When trigonal ordered Sc0.5Ga0.5N (P3m1) (-1% isotropic strain within the (0001) plane) is calculated with PBEsol, the conduction-band effective mass is 0.23 m_e.

In the lab, ZnO (P63mc) at ambient pressure shows an electron mass of 0.24 mₑ. We ran revPBE+D3(BJ) on B3 zinc oxide (external pressure of 3 GPa) and found that its conduction-band effective mass is 0.15 m_e.

We ran PBE on hexagonal AgCu2Al (P-6m2) (at the lattice parameters of AgCu2Sn) (remark: doubtful) and found that its average band velocity magnitude at EF is 9.309 10⁵ m/s.

We ran GFN1-xTB (tight binding) on trigonal ordered Ga0.5Al0.5P (P3m1) and found that its volume per atom is 21.9 A^3/atom.

We ran HSE06 on antifluorite Li2Te (Fm-3m) and found that its calculated minimum direct band gap is 3.948 eV.

When rhombohedral ordered Sc0.5In0.5N (R-3m) is calculated with PBEsol, the n_avg (long-wavelength limit, mean over directions) is 3.152.

We ran PBEsol on tetragonal beryllium oxide (P42/mnm) (shear strain of +0.75% between the [100] and [001] directions) and found that its nearest-neighbor distance averaged over all atoms is 1.617 angstrom, its distance from beryllium to the closest atom in its first coordination shell is 1.617 angstrom and its distance from beryllium to the furthest atom in its first coordination sphere is 1.671 angstrom.

When 2H-SnS2 (P-3m1) (-1% biaxial strain in the (0001) plane) is calculated with PBE+D3, the volume per atom is 23.1 A^3/atom.

We ran PET-OMAD-S (machine-learned potential) on tetragonal TaMo2 (I4/mmm) and found that its Hill shear modulus is 83.68 GPa, its isotropic Young's modulus in the Voigt–Reuss–Hill (VRH) scheme is 224.4 GPa, its Voigt-Reuss-Hill Poisson ratio ν_VRH is 0.341, its longitudinal sound velocity vl (polycrystalline) is 5.183 km s⁻¹, its transverse acoustic velocity vT in polycrystalline form is 2.548 km s⁻¹ and its Debye characteristic temperature from elastic data is 337.9 K.

When trigonal TaTiC (P3m1) is calculated with r2SCAN, the lowest ω_opt(Γ) (< 0 if imaginary) is 162.2 cm^-1.

We ran LDA on RuWN (P4/nmm) (remark: doubtful: it includes the strain energy of another functional's geometry) and found that its ΔHf is -0.42 eV/atom.

We ran PBE on tetragonal NbSiC2 (P-4m2) and found that its lowest ω_opt(Γ) (< 0 if imaginary) is 201.7 cm^-1.

We ran PBE+D3(BJ) on cubic Na4Cl3F (Pm-3m) and found that its volume per atom is 19.8 A^3/atom.

As measured, LaH2 (Fm-3m) has a volume of 15.09 Å³/atom (diffraction). We ran LDA on fluorite-type lanthanum dihydride (Fm-3m) and found that its volume per atom is 14.3 A^3/atom.

As measured, unstrained LaSe (NaCl type, Fm-3m) has a resistivity of 50 μΩ cm. We ran r2SCAN on cubic lanthanum monoselenide (Fm-3m) (at the lattice parameters of LaS) and found that its electrical resistivity at 300 K is 15.8 μΩ·cm.

Experiment gives TaAs2 (C2/m) a highest zone-centre phonon of 286 cm⁻¹ (by Raman scattering, on a single crystal). We ran PBEsol on monoclinic tantalum diarsenide (C2/m) (remark: without LO-TO splitting) and found that its highest Γ-point phonon frequency is 279 cm^-1.